Computed values

Q: What does DD-RSH-CAM give for a neutral H interstitial in Fr2LuAgBr6 (space group Fm-3m) (30-atom cell)?
A: The calculated widest gap in the density of states around E$_{F}$ is 5.074 eV, the calculated gap between the highest occupied and lowest unoccupied levels is 5.074 eV, the net spin magnetic moment per cell is 1 μ_B and the maximum spin magnetic moment on a single atom is 0.828 μ_B.

Task: estimate the r2SCAN+D3(BJ) result for WNbS$_{2}$Se$_{2}$ (space group C2/m, #12).
Answer: mean atomic volume 20.1 Å³ per atom

Q: What does r²SCAN give for Ti3AlGa (space group Cm)?
A: The calculated band gap is 0.00 eV.

In experiments on CuAu (P4/mmm), the volume is 14.39 Å³/atom (diffraction).
Q: What does r²SCAN give for tetra-auricupride (CuAu)?
A: The mean atomic volume is 14.6 Å³ per atom.

Q: What does PBEsol give for Al$_{3}$Pd$_{4}$Hf (space group R$\bar{3}$m, #166)?
A: The mean atomic volume is 15.1 Å³ per atom.

Q: What does HSE06 give for CuNiCo$_{2}$ (11$\bar{2}$0) (space group R3m, #160) (4.9 Å thick film)?
A: The density of states within about 0.2 eV of the Fermi energy is 0.284 states/eV per atom, the spin polarization near E$_{F}$ is 9.28 % and the maximum spin magnetic moment on a single atom is 2.263 μ_B.

Q: What does PBEsol give for a substitutional Mn impurity at the Pt site in A15 PtCr$_{3}$ (space group Pm$\bar{3}$n, #223) (1 out of 8)?
A: The density of states within about 0.4 eV of the Fermi energy is 1.318 states/eV per atom.

Task: estimate the r2SCAN+D3(BJ) result for an isolated sheet of AgBrCl (space group Cm, #8) (2-layer slab) (remark: doubtful).
Answer: work function φ 6.53 eV

Task: estimate the HSEsol result for Mg2CdY3Cu3 (space group Amm2).
Answer: density of states within about 0.4 eV of the Fermi energy 0.633 states/eV per atom and ΔH$_{mix}$ relative to MgYCu (P$\bar{6}$2m) and CdYCu (P$\bar{6}$2m) -6.725 meV atom⁻¹

Q: What does HSE12s give for ordered Mg$_{0.5}$Cd$_{0.5}$Te (1 1 0) (space group Pmc2$_{1}$, #26) (15.8 Å thick film)?
A: The calculated E$_{g}$ (direct) is 2.621 eV.

Q: What does PET-OMat-S (machine-learned potential) give for In substituting for Sn (site 1 of 6) in Sn3Ge2 (space group C2) (1 in 18)?
A: The substitution energy E$_{sub}$ is 0.20 eV.

Q: What does r2SCAN+SOC give for the neutral Cu vacancy (site 2 of 3) in Cu$_{5}$Au (space group Cmmm, #65) (36 atoms per supercell)?
A: The density of states within about 0.4 eV of the Fermi energy is 0.286 states/eV per atom.